crystal  symmetry  functional  result  expt.
GaSc3O6  R-3, #148  r²SCAN  elastic shear modulus 85.7 GPa; E-modulus 223 GPa; Poisson's ratio ν 0.30; volumetric mass density 4.39 g cm⁻³; inverse volume compressibility 189 GPa; universal anisotropy 0.27  -
arsenopyrite-type RuSbTe  P21/c  r²SCAN  elastic stiffness C44 76.6 GPa; elastic stiffness C55 67.6 GPa; elastic stiffness C66 93.1 GPa; elastic stiffness C15 10.7 GPa; elastic stiffness C25 -14.6 GPa; elastic stiffness C35 -19.2 GPa  -
mercury(I) hydride (HgH)  Fddd, #70  r2SCAN+rVV10  average Bader volume per Hg atom 30.8 Å^3; average Bader volume per H atom 9.7 Å^3  -
Ni2HgRb3F9  P-3m1, #164  r2SCAN+U  energy separation to the next valence band of the same spin 0.00 eV  -
CoMgTeO6  P312, #149  r2SCAN+U  mn* parallel to the (001) plane 3.6 m₀; effective mass of electrons along the crystallographic c axis 11 m₀  -
Sn3Cu2Y2  Cmcm, #63  r²SCAN  formation energy -0.54 eV atom⁻¹  -
BiLiNa2  P63/mmc, #194  r2SCAN+rVV10 shifted to the HSE06 gap  refractive index extrapolated to infinite wavelength 3.01; ion-clamped dielectric constant 9.08; 589 nm refractive index 3.83; double refraction at long wavelengths 0.074; birefringence Δn at 589 nm 0.310; threshold energy for direct absorption of 1 per micrometer 0.65 eV  -
In3CuY3Ge2  P-62m, #189  r²SCAN  Y 4d PDOS at EF (states/eV/Y atom) 0.67; Cu 3d PDOS at EF (states/eV/Cu atom) 0.14; In 5s PDOS at EF (states/eV/In atom) 0.059; In 5p PDOS at EF (states/eV/In atom) 0.21; Ge 4s PDOS at EF (states/eV/Ge atom) 0.022; Ge 4p PDOS at EF (states/eV/Ge atom) 0.26  -
Ni5LaAs2  Immm, #71  r²SCAN  shortest Ni–As bond length 2.25 Å; shortest La–As bond length 3.06 Å  -
ZnSrGe2O6  C2/c, #15  r2SCAN shifted to the HSE06 gap  threshold energy for direct absorption of 1 per micrometer 4.82 eV; theoretical E_onset − Eg 0.10 eV; threshold energy for direct absorption of 10 per micrometer 5.75 eV; absorption coefficient at 589 nm from direct transitions 0.00 per μm; ideal solar cell efficiency η (thickness L = 0.5 μm, direct absorption) 0.0 %  -
Ba2VO7P  Cm, #8  r2SCAN shifted to the HSE06 gap  refractive index extrapolated to infinite wavelength 1.75; ion-clamped dielectric constant 3.06; 589 nm refractive index 1.78; double refraction at long wavelengths 0.046; birefringence Δn at 589 nm 0.047; Vd 35  -
La2TaIr4Ge3  P-4m2  r²SCAN  (ρλ)_max (worst transport axis) 73.3 ×10⁻¹⁶ Ω m²  -
Bi2Se2S  Pnma, #62  r2SCAN+rVV10  elastic stiffness C11 41.7 GPa; elastic stiffness C12 23.8 GPa; elastic stiffness C13 20.6 GPa; elastic stiffness C22 82.6 GPa; elastic stiffness C23 30.1 GPa; elastic stiffness C33 66.8 GPa  -
RhNiCuS4  Imma, #74  HSE06  theoretical bandgap 0.10 eV  -
Ba2CrSnO6  I4/mmm  r2SCAN+U  Sn 5p orbital occupancy per atom 0.9; barycentre of the filled part of the Sn 5p band referenced to the valence band edge Ev -4.37 eV; O 2p orbital occupancy per atom 5.1; barycentre of the filled part of the O 2p band referenced to the valence band edge Ev -2.20 eV  -
europium(II) carbonate (EuCO3)  Pnma, #62  r2SCAN shifted to the HSE06 gap  theoretical E_onset − Eg 0.09 eV; threshold energy for direct absorption of 10 per micrometer 3.32 eV; absorption coefficient at 589 nm from direct transitions 0.00 per μm; ideal solar cell efficiency η (thickness L = 0.5 μm, direct absorption) 9.5 %  -
Ga3HfBr7  Cm  r2SCAN+rVV10  electron effective mass mn* (density of states) 5.2 m₀; electron effective density of states (Nc) at 300 K 3e+20 cm⁻³; spacing of the two lowest CBs 0.12 eV; mh 1.5 m₀; density-of-states mass md* for holes 3.0 m₀; Nv at 300 K 1.3e+20 cm⁻³  -
C2H8Co2O8P2  P21/c  r2SCAN+rVV10 shifted to the HSE06 gap  threshold energy for direct absorption of 1 per micrometer 4.92 eV; theoretical E_onset − Eg 0.20 eV; threshold energy for direct absorption of 10 per micrometer 5.86 eV; absorption coefficient at 589 nm from direct transitions 0.00 per μm; ideal solar cell efficiency η (thickness L = 0.5 μm, direct absorption) 0.0 %  -
Pt4B  Ccce, #68  r²SCAN  Pt 5d orbital occupancy per atom 8.9; platinum 5d band centre (filled states only, Fermi level at zero) -3.36 eV; B 2p orbital occupancy per atom 2.4; boron 2p band centre (filled states only, Fermi level at zero) -5.80 eV  -
Cr10SrO15  Cmce, #64  r2SCAN+U  cell volume per atom 10.5 A^3/atom  volume = 10.18 Å³/atom (diffraction)
Sn2Cu2ScLa  P-3m1, #164  r²SCAN  (ρλ)_max (worst transport axis) 52.8 ×10⁻¹⁶ Ω m²  -
In3Ag  P4/mmm, #123  r²SCAN  (ρλ)_max (worst transport axis) 12.5 ×10⁻¹⁶ Ω m²  -
C7H8ClNO2  P21/c, #14  r2SCAN+rVV10  effective mass mn* for electrons 22° away from the a axis 1.9 m₀; effective mass mn* for electrons 11° away from [101] 2.5 m₀; me*[010] 10 m₀  -
PtV3N  Pmmm, #47  r²SCAN  cell volume per atom 12.1 A^3/atom  -